Na2ZnGe2Se6 [I4/mcm] | PBE0 | lattice parameter a: 7.916 Å | c-axis lattice parameter: 18.933 Å [observed: a = 7.757, c = 18.734 Å (293 K, diffraction)]
tetragonal CsAuBr3 perovskite [I4/mmm] | vdW-DF-cx | lattice parameter a: 7.663 Å | c-axis lattice parameter: 11.269 Å [observed: a = 7.787 Å (tetragonal distorted perovskite, single crystal, 298 K, single-crystal X-ray diffraction)]
Ba<sub>3</sub>Tb<sub>2</sub>P<sub>4</sub>S<sub>16</sub> [Pbcn] | AM05 | lattice parameter a: 19.146 Å | cell parameter along the b axis: 10.314 Å | c-axis lattice parameter: 12.634 Å [observed: a = 19.113, b = 10.261, c = 12.616 Å (293 K, diffraction, on the paper's own axes)]
hausmannite (trimanganese tetroxide) | r2SCAN+rVV10 | lattice parameter a: 5.732 Å | c-axis lattice parameter: 9.371 Å [observed: a = 5.76, c = 9.41 Å (hausmannite)]
gamma-TiAl [P4/mmm] | BLYP | lattice parameter a: 2.845 Å | c-axis lattice parameter: 4.123 Å [observed: TiAl (tetragonal P4/mmm): a = 2.831, c = 4.067 Å (phase in multiphase Ta-doped Ti-Al alloy, XRD Rietveld refinement)]
wolframite-type zinc tungsten oxide | PBE0 | lattice parameter a: 4.695 Å | cell parameter along the b axis: 5.747 Å | c-axis lattice parameter: 4.908 Å | β: 90.80 degrees [observed: a = 4.693, b = 5.721, c = 4.928 Å (diffraction, on the paper's own axes)]
alpha-germanium(II) sulfide | r²SCAN | lattice parameter a: 10.827 Å | cell parameter along the b axis: 3.596 Å | c-axis lattice parameter: 4.552 Å [observed: a = 10.494, b = 3.642, c = 4.305 Å (orthorhombic layered, single crystal, 300 K, single-crystal XRD, on the paper's own axes)]
corundum-type dititanium trioxide | revPBE+D3 | lattice parameter a: 5.065 Å | c-axis lattice parameter: 13.839 Å [observed: a = 5.148, c = 13.63 Å (corundum type)]